PBEsol predicts that AgCuSn<sub>2</sub> in P4/mmm has a density of electronic states g(E) within roughly 0.2 eV on either side of the Fermi level of 0.351 states/eV per atom, a mean Fermi velocity ⟨v<sub>F</sub>⟩ of 9.591 10⁵ m/s, an elastic tensor component C<sub>11</sub> of 93.98 GPa, an elastic tensor component C<sub>12</sub> of 74.52 GPa, an elastic tensor component C<sub>13</sub> of 69.76 GPa and an elastic tensor component C<sub>33</sub> of 110.0 GPa.
LDA gives Ruddlesden-Popper Ba2SnO4 in I4/mmm (+4.5% shear strain between [001] and [100]) (remark: without LO-TO splitting) a highest optical phonon frequency at Γ of 646 cm-1.
SevenNet-l3i5 (machine-learned potential) gives rhombohedral BaBiO<sub>3</sub> in R-3 a V/N of 17.2 Å3/atom. Experimentally, it has a volume of 16.58 Å³/atom (diffraction).
MN12-SX predicts that ordered Ba<sub>0.5</sub>Sr<sub>0.5</sub>CaOTe in P3m1 has a calculated lowest direct bandgap of 2.276 eV.
SevenNet-l3i5 (machine-learned potential) predicts that Pt2Pd3 in I4/mmm (+1% biaxial strain in the (110) plane) (remark: without LO-TO splitting) has a highest optical phonon frequency at Γ of 167 cm-1.
HISS predicts that La3Y3Bi3Te2Se in Cm (at 4 GPa) has a density of electronic states g(E) within roughly 0.4 eV on either side of the Fermi level of 0.356 states/eV per atom.
PET-OMat-S (machine-learned potential) gives MgYAlPb2 in P3m1 (remark: without LO-TO splitting) a highest optical phonon frequency at Γ of 215 cm-1.
rMS-RPBEl gives Rh<sub>2</sub>CuAl<sub>3</sub> in P4/mmm a density of electronic states g(E) within roughly 0.2 eV on either side of the Fermi level of 0.226 states/eV per atom.
r2SCAN+rVV10 gives half-Heusler HfIrBi a formation energy from the elements of -0.69 eV/atom.
PBEsol predicts that SrZrCo<sub>2</sub> in P4/mmm has a V/N of 18.1 Å3/atom.
r2SCAN predicts that Hf2CoZnGe2 in P3m1 has a density of electronic states g(E) within roughly 0.2 eV on either side of the Fermi level of 0.535 states/eV per atom, a direction-averaged ω<sub>p</sub> of 2.692 eV, a bare in-plane plasma frequency ω<sub>p</sub>,ab of 2.926 eV, a Drude plasma energy ħω_p along the c axis of 2.148 eV, a direction-averaged resistivity scaling figure of merit (ρ<sub>0λ</sub>) of 19.57 10⁻¹⁶ Ω m² and a (ρλ)_ab of 16.85 10⁻¹⁶ Ω m².
PET-OMAD-S (machine-learned potential) gives NaBSiS<sub>4</sub> in I-4 a bulk modulus of 43 GPa.
PBEsol gives CGe<sub>2</sub>Si<sub>5</sub> in I-42m a V/N of 17.6 Å3/atom.
PBEsol predicts that Li<sub>5</sub>AuO<sub>4</sub> in C2/m has a V/N of 10.1 Å3/atom.
PBEsol gives LiYPtPb in F-43m (on the lattice of LiYPtSn) a lowest zone-center optical phonon frequency (negative if imaginary) of 116.2 cm-1 and an optical birefringence (extraordinary minus ordinary) of 0.000.
PBEsol gives ScNbC<sub>2</sub> in R-3m a bulk modulus of 239 GPa.
PBEsol gives Au<sub>8</sub>MnCu<sub>3</sub> in C2/m a V/N of 15.4 Å3/atom.
WC predicts that BaRhZn<sub>2</sub> in R-3m has a density of electronic states g(E) within roughly 0.2 eV on either side of the Fermi level of 0.527 states/eV per atom.
r2SCAN gives InAl<sub>2</sub>P<sub>2</sub>N in Imm2 a bulk modulus of 104 GPa.
r2SCAN predicts that β-Ga2Se3 in Cc (+0.8% biaxial strain in the (001) plane) has an E(ε) − E(0) of 0.775 meV atom⁻¹ and an average in-plane stress (tensile positive) of 0.605 GPa.
PET-MAD-S 1.6 (machine-learned potential) gives RbAuF<sub>6</sub> in R-3m a lowest zone-center optical phonon frequency (negative if imaginary) of -74.35 cm-1.
r2SCAN-L gives CdYSn<sub>2</sub> in P4/mmm a V/N of 25.0 Å3/atom.
PBEsol predicts that NbZrTa<sub>2</sub>Si<sub>2</sub> in I4mm has a lowest zone-center optical phonon frequency (negative if imaginary) of 124.7 cm-1.
HSE06 predicts that MgSnZn<sub>2</sub>Te<sub>4</sub> in C2/m has a calculated energy gap of 0.00 eV.